Simulation summary

Within r²SCAN, AgNi2AlO6 (space group C2/m) is found to have a V/N of 11.4 Å³ per atom.

Within r2SCAN+rVV10, Pt2AuSe6 (space group C2/m) is found to have a V/N of 20.7 Å³ per atom.

Within LDA, Sc6Nb3C8 (space group P-31m) is found to have a compression modulus of 193 GPa.

Within a search for hops corrected in HSE06 (with a learned potential, which alone relaxed some or all structures), ScP2O2N3 (space group P2_1/c) (ion: Cu, by: interstitial, directions: 1) is found to have a HSE06-calculated migration energy Em of Cu_i along the easiest route of 3.07 eV.

Rb2HgCd2Te4 (space group I222) was studied in r2SCAN+rVV10, where its calculated bandgap energy equals 1.60 eV.

Within r2SCAN+rVV10, RbAg2Te2 (space group P2_1/m) is found to have an E_f of -0.48 eV per atom.

Within r2SCAN+rVV10, a neutral selenium vacancy defect in Sr3LaAsSe3 (space group I-43m) is found to have a vacancy-induced change in total magnetic moment of 0.91 μ_B.

Within r²SCAN, Hf2N2Po (space group P21/m) is found to have a compression modulus of 104 GPa.

Within r²SCAN, the (111) surface of Ti4CuGa11 (space group I4/mmm) is found to have a surface energy γ of 0.83 J m⁻².

Within r2SCAN+rVV10, BaAl2Si3S10 (space group P4/mcc) is found to have a magnetization M of 0.00 μB/atom.

La2Al4O9 (space group Pbam) was studied in r²SCAN, where its modulus of rigidity equals 75 GPa and its elastic modulus (E) equals 190 GPa.

The (110) surface of Os2VAl (space group Fm-3m) was studied in r²SCAN, where its surface energy γ equals 3.15 J m⁻².

Within r²SCAN, Y3Sc2Ga3O12 (space group Ibca) is found to have an E_f of -3.20 eV per atom.

Within GGA-PBEsol, La4IrCu2Si3HCl (space group P3m1) is found to have a density ρ of 6.76 g/cm^3, an E_hull (compound itself excluded from the hull) of 11 meV atom⁻¹ and a density of states at the Fermi energy of 0.58 per eV per atom.

CuAu2O4 (space group I4_1/a) was studied in r2SCAN+U+rVV10, where its largest site-resolved magnetic moment equals 0.67 μ_B, its magnetization equals 0.14 T and its energy advantage of parallel spin alignment over the best alternative arrangement equals 1 meV per magnetic atom.

A (102)-oriented surface of CuBO2 (space group I-42d) was studied in r2SCAN+U, where its surface energy γ equals 0.59 J m⁻².

Hf2W3Re (space group R-3m) was studied in r²SCAN, where its compression modulus equals 245 GPa.

Measurements on CrO2 (P42/mnm) find a bulk modulus of 235 GPa (powder, high-pressure X-ray diffraction). rutile CrO2 (space group P42/mnm) was studied in r²SCAN, where its compression modulus equals 255 GPa.

MgC2 (space group P42/mnm) was studied in DD-RSH-CAM, where its calculated DD-RSH-CAM Eg(min. direct) − Eg(fundamental) equals 0.11 eV.

Within r2SCAN+U, NaCrMo2O8 (space group C2/c) is found to have a magnetization M of 0.00 μB/atom.

TaS2Cl2 (space group C2/m) was studied in r²SCAN, where its compression modulus equals 21 GPa.

Within the study of adsorption in HSE06 (starting from r2SCAN's structures), a (001)-oriented surface of CuGaSiSe4 (space group I-4) (slab: large) is found to have a ΔE_ads(CO) at the HSE06 level of -0.71 eV.

SnGeAs (space group R-3m) was studied in r2SCAN+rVV10, where its magnetization M equals 0.00 μB/atom.

Experiment gives BeF2 (amorphous) a bulk modulus of 19 GPa (adiabatic). Within r2SCAN+rVV10, BeF2 (space group P-1) is found to have a compression modulus of 7 GPa.

Within a search for surface states (r2SCAN), ZnInGaP4H4 (space group I-4) is found to have a calculated energy depth to which empty surface states extend into the bandgap of 0.00 eV, a calculated extension of filled surface states into the gap from the valence band edge of 0.08 eV and a calculated total extent of surface states into the band gap of 0.08 eV.

Within r²SCAN, Ba2ScWO6 (space group Fm-3m) is found to have a V/N of 13.7 Å³ per atom.

A (121)-oriented surface of orthorhombic SnWO4 was studied in r²SCAN, where its surface energy γ equals 0.40 J m⁻².

Arsenic replacing selenium in Mg18GeSe13S6 (space group R-3) was studied in the study of a defect (r2SCAN+rVV10, against HSE06's band edges, with one trapped carrier's self-interaction removed), where its E_form (mid-gap Fermi level, growth conditions favoring the defect) equals 1.66 eV.

GaSnSbO6 (space group Pnc2) was studied in r²SCAN, where its compression modulus equals 211 GPa.

Zr2Ni2Cu5 (space group C2/m) was studied in r²SCAN, where its modulus of rigidity equals 67 GPa and its elastic modulus (E) equals 176 GPa.

Within r2SCANh, CaBe11Se12 (space group P-31m) is found to have a calculated bandgap energy of 1.22 eV.

Li4Mg2SiTe2 (space group P-3m1) was studied in r²SCAN, where its V/N equals 22.3 Å³ per atom.